First-principles data

formula, symmetry, case, lab value, method, remark, result
Al4PAs3, Amm2, -, -, GFN1-xTB (tight binding), without LO-TO splitting, highest zone-center phonon 392 cm-1
ZrSi5C3Ge3, P3m1, -, -, PBE, -, density of states within about 0.4 eV of the Fermi level 0.304 states/eV per atom
Mg2Br3Cl, -, 2D sheet, -, r²SCAN, -, electron effective mass 0.37 m_e
TiO2, R32, on the lattice of SnO2, "unstrained TiO2 (rutile, P42/mnm): highest zone-centre phonon 826 cm⁻¹ (Raman-active B2g mode)", PBE, without LO-TO splitting, highest zone-center phonon 847 cm-1
K2PbO3 (potassium lead oxide), Cmcm, -, -, PBEsol, -, electron effective mass 0.45 m_e
Ti2TaNbCo8 intermetallic, R3m, +1.5% uniaxial strain along [11-20], -, PBEsol, -, lattice constant c 22.75 Å; density 9.681 g/cm³; mean distance to the nearest neighbour 2.429 Å; shortest distance from Co to its first shell of neighbours 2.309 Å; longest distance from Co to its first shell of neighbours 2.826 Å; mean transverse strain -0.393 %
BaSc2ZrO6 (barium scandium zirconium oxide), P4/mmm, -, -, r²SCAN, -, formation energy -3.21 eV/atom
cristobalite-type GeO2, P4_12_12, -, "GeO2 (amorphous): transverse speed of sound 2.21 km/s (290 K); GeO2 (amorphous, vitreous): Poisson's ratio 0.19 (77 K); GeO2 (rutile, P42/mnm): longitudinal speed of sound 8.56 km/s (298 K); GeO2 (tetragonal, P42/mnm): Debye temperature 870 K", PBEsol, -, elastic constant C33 49.72 GPa; elastic constant C44 42.72 GPa; Poisson's ratio (Hill average) 0.152; longitudinal speed of sound in a polycrystal 3.612 km/s; transverse speed of sound in a polycrystal 2.313 km/s; elastic Debye temperature 313.6 K
AuCu2Sn3 intermetallic, P-3m1, -, -, PET-OMat-S (machine-learned potential), -, shear modulus (Hill average) 25.21 GPa; Young's modulus (Hill average) 68.00 GPa; elastic constant C11 100.9 GPa; elastic constant C12 63.36 GPa; elastic constant C13 56.28 GPa; elastic constant C33 121.6 GPa
GeSi3, P-4m2, -3% biaxial strain in the (001) plane, "Si0.75Ge0.25 (diamond-type random alloy, Fd-3m): highest zone-centre phonon 502 cm⁻¹ (film, 300 K, Raman scattering)", Tersoff (force field), without LO-TO splitting, highest zone-center phonon 540 cm-1
TiSSe, -, 2D sheet, -, PBE, doubtful, work function 5.44 eV
ScCu2GaO4, P-3m1, -1.6% uniaxial strain along [0001], -, PBE+U, -, "energy relative to the unstrained cell 3.381 meV/atom; uniaxial stress, positive in tension -5.322 GPa"
ZnSnN2 (zinc tin nitride), R3m, -, -, MACE-MPA-0 (machine-learned potential), -, lowest optical phonon at the zone centre (negative if imaginary) 82.92 cm⁻¹
Mo2S3Se, -, 2D sheet, -, PBEsol, -, mean in-plane Young's modulus of the sheet 128.6 N/m
SnZrSrBaO6, P4_2/mmc, -, -, PBEsol, -, energy relative to the F-43m order 8.014 meV/atom
In5GaAs6 (indium gallium arsenide), Cm, -, -, r²SCAN, doubtful: it includes the strain energy of another functional's geometry, formation energy -0.39 eV/atom
WNbS3Te, P3m1, -, -, PBE+D3(BJ), -, density of states within about 0.2 eV of the Fermi level 0.733 states/eV per atom
TiS2 (titanium sulfide), P-3m1, on the lattice of TiSe2, -, optB88-vdW, -, lowest optical phonon at the zone centre (negative if imaginary) -32.32 cm⁻¹
NaMn2InTe4 (sodium manganese indium telluride), I-42m, -, -, PBEsol, -, largest spin moment on one atom 4.014 μB
AlInPSb, Pmm2, -, -, r²SCAN, -, formation energy -0.33 eV/atom
BiInPBr, -, 2D sheet, -, MS2, -, lowest optical phonon at the zone centre (negative if imaginary) 59.80 cm⁻¹
La2NiLiSb4 (lanthanum nickel lithium antimonide), P-4m2, +1% biaxial strain in the (100) plane, -, MACE-MPA-0 (machine-learned potential), -, "energy relative to the unstrained cell 1.701 meV/atom; mean in-plane stress, positive in tension 1.058 GPa"
ZrO2, P42/nmc, -2.4% biaxial strain in the (001) plane, "ZrO2 (tetragonal, P42/nmc): smallest direct gap 5.87 eV (film, nanostructure, 5 nm layers in Al2O3 nanolaminate, Al2O3 absorption subtracted, optical transmission and reflection)", PBE0@PBE, -, calculated smallest direct gap 7.077 eV
WN, P63/mmc, -4.5% biaxial strain in the (0001) plane, -, PBEsol, -, strain normal to the (0001) plane 2.732 %